Simulation summary

NbVTaCN2 (space group Amm2), biaxial ε∥ = +1.5%, (010) plane by r²SCAN => a 5.734 Å, length of lattice vector b 8.940 Å, lattice parameter c 5.193 Å, density 9.104 g/cm^3, average nearest-neighbor distance 2.072 Å, min. Ta–1NN distance 2.174 Å
palladium silicide (space group Fm-3m) by PBE => density 8.506 g/cm^3, average nearest-neighbor distance 2.481 Å, a 5.730 Å, average of the 4 shortest interatomic distances from the Pd site 2.481 Å; vs observed: Pd2Si (P-62m): density = 9.59 g/cm³
Ag3Hg3P2 (space group Pmmm) by PBEsol => formation energy from the elements 0.37 eV atom⁻¹
cotunnite-type strontium hydride (space group Pnma) by PBEsol => density 3.471 g/cm^3, average nearest-neighbor distance 2.449 Å, a 6.247 Å, length of lattice vector b 3.812 Å, lattice parameter c 7.201 Å, average of the 9 shortest interatomic distances from the Sr site 2.558 Å; vs observed: density = 3.26 g/cm³ (orthorhombic), a = 6.361, b = 3.857, c = 7.303 Å (293 K, diffraction, on the paper's own axes)
Al2In2P3As (space group R3m), biaxial ε∥ = -1.2%, (0001) plane by GFN1-xTB (tight binding) => strain energy 2.761 meV atom⁻¹, mean in-plane normal stress in the tension-positive convention -1.565 GPa
Al3ScO6 (space group R-3) by r²SCAN => elastic modulus C33 339.5 GPa, elastic modulus C44 86.56 GPa, Hill-averaged Poisson ratio 0.241, longitudinal wave velocity of the polycrystalline aggregate 9.808 km/s, shear sound speed (polycrystalline) 5.728 km/s, θD from elastic constants 884.1 K
SnHfPb2O6 (space group P4mm), fixed Pb2TiSnO6 cell by RPBE => electron effective mass m* 0.33 m₀
Hf4ZrSe10 (space group P-3m1), -2.4% biaxial strain in the (0001) plane by r²SCAN+D3(BJ) => volume 24.2 Å3/atom
Mg2SiO4 (space group Fd-3m), -2.4% uniaxial strain along [110] by rigid-ion Morse (force field) => strain energy 4.729 meV atom⁻¹, σ (uniaxial, tension positive) -6.640 GPa
NiCu2Al (space group F-43m), at 3 GPa by WC => lowest zone-center optical phonon frequency (negative if imaginary) 175.7 1/cm
wurtzite MgO (space group P63mc), -1.5% biaxial strain in the (11-20) plane by vdW-DF => lowest zone-center optical phonon frequency (negative if imaginary) 189.7 1/cm
lead(II) chloride, two-dimensional (2D) nanosheet, in-plane εxx = εyy = +3% by PET-OMat-S (machine-learned potential) => lowest zone-center optical phonon frequency (negative if imaginary) 56.48 1/cm